Computed values

Cu₂CoTi [P4mm] / PET-OMat-S (machine-learned potential) / stiffness matrix element C44 67.77 GPa / ν_VRH 0.403
rhombohedral NaN₃ / SevenNet-l3i5 (machine-learned potential) / stiffness matrix element C44 3.93 GPa / ν_VRH 0.360 / polycrystalline longitudinal sound velocity 4.549 km/s / polycrystalline transverse sound velocity 2.127 km/s / Debye temperature from elastic wave velocities 287.9 K
ZrMoC2 [P-6m2] / PET-OMAD-S (machine-learned potential) / stiffness matrix element C44 131.6 GPa / ν_VRH 0.265 / polycrystalline longitudinal sound velocity 7.751 km/s / polycrystalline transverse sound velocity 4.384 km/s / Debye temperature from elastic wave velocities 649.5 K
rocksalt YS [Fm3̄m] / DFT-r2SCAN / stiffness matrix element C44 27.16 GPa / direction-averaged Drude plasma frequency 6.887 eV / direction-averaged ρλ 9.906 10⁻¹⁶ Ω m² / ν_VRH 0.288 / polycrystalline longitudinal sound velocity 5.909 km/s / polycrystalline transverse sound velocity 3.223 km/s [experiment: C44 30 GPa, Poisson's ratio 0.284 (single crystal, isotropic average of ultrasonic single-crystal elastic constants), longitudinal speed of sound 5794 m/s (NaCl type, polycrystal), transverse speed of sound 3.181 km/s (single crystal, isotropic average of ultrasonic single-crystal elastic constants)]
Al₂InP₂Sb [I4̄m2] / PET-OMAD-S (machine-learned potential) / stiffness matrix element C44 41.90 GPa / ν_VRH 0.292 / Vickers hardness predicted by an empirical model 4.748 GPa / polycrystalline longitudinal sound velocity 5.205 km/s / polycrystalline transverse sound velocity 2.823 km/s / Debye temperature from elastic wave velocities 321.9 K
AlCuRh₂ [P4/mmm] / PET-OMAD-S (machine-learned potential) / stiffness matrix element C44 122.8 GPa / ν_VRH 0.320 / polycrystalline longitudinal sound velocity 5.655 km/s / polycrystalline transverse sound velocity 2.913 km/s / Debye temperature from elastic wave velocities 415.7 K
VTiC [R3m] / MACE-MPA-0 (machine-learned potential) / stiffness matrix element C44 16.41 GPa / ν_VRH 0.409 / polycrystalline longitudinal sound velocity 6.531 km/s / polycrystalline transverse sound velocity 2.568 km/s / Debye temperature from elastic wave velocities 378.6 K
Ag3Sn [Pm-3m] / DFT-PBEsol / stiffness matrix element C44 33.11 GPa / ν_VRH 0.380 / polycrystalline longitudinal sound velocity 3.662 km/s / polycrystalline transverse sound velocity 1.611 km/s / Debye temperature from elastic wave velocities 205.9 K